First-principles data

1. FeCoNiAu3 (Pm): r²SCAN mean atomic volume 14 Å³ per atom
2. PtNi2Co21 (Immm): SevenNet-l3i5 (machine-learned potential) mean atomic volume 11 Å³ per atom
3. W4Nb (C2/m): r2SCAN+SOC mean atomic volume 16 Å³ per atom
4. Al12Ni3CuNb8 (R-3m): PET-OMat-S (machine-learned potential) mean atomic volume 15 Å³ per atom
5. GaAl3V8 (Immm): r²SCAN mean atomic volume 14 Å³ per atom
6. WTiSi (Pnma): PET-OMAD-S (machine-learned potential) mean atomic volume 15 Å³ per atom
7. MgCdHf2Ti2O10 (Cm): GGA-PBEsol mean atomic volume 13 Å³ per atom
8. Mo2W3Ta (P4/mmm): r²SCAN mean atomic volume 16 Å³ per atom
9. Ga4CuIr2Sr (R-3m): PET-OMat-S (machine-learned potential) mean atomic volume 18 Å³ per atom
10. manganese sulfate (MnSO4) (Cmcm): r²SCAN mean atomic volume 12 Å³ per atom [experimental value: volume = 12.09 Å³/atom (diffraction)]
11. BaSr2CaO4 (P4/mmm): DFT-LDA mean atomic volume 17 Å³ per atom
12. Ni3PtRu2Co (Imm2): PET-OMat-S (machine-learned potential) mean atomic volume 12 Å³ per atom
13. Al2Ir3Mo (P4/mmm): GGA-PBEsol mean atomic volume 14 Å³ per atom
14. WTa (R3): EAM (force field) mean atomic volume 17 Å³ per atom
15. Ni4Co4PtFe7Pd4 (I4mm): GGA-PBEsol mean atomic volume 12 Å³ per atom
16. Ca2NiWO6 (P21/c): CHGNet 0.3.0 (machine-learned potential) mean atomic volume 12 Å³ per atom [experimental value: volume = 11.50 Å³/atom (diffraction)]
17. La4Rh4InGa (C2/m): r²SCAN mean atomic volume 23 Å³ per atom
18. Cs4AsI (C2/m): r²SCAN mean atomic volume 59 Å³ per atom
19. SnAgSiP3 (P1): r²SCAN mean atomic volume 22 Å³ per atom
20. Rh2HfY2 (P4/mbm): MACE-MPA-0 (machine-learned potential) mean atomic volume 22 Å³ per atom
21. BiAu4In2Sb (Pmm2): BEEF-vdW mean atomic volume 26 Å³ per atom
22. Rh8RuOs (P2/m): GGA-PBEsol mean atomic volume 14 Å³ per atom
23. Ir2Lu5 (C2/c): r²SCAN mean atomic volume 24 Å³ per atom [experimental value: volume = 23.72 Å³/atom (diffraction)]
24. GaFrS2 (C2/c): PET-MAD-S 1.6 (machine-learned potential) mean atomic volume 33 Å³ per atom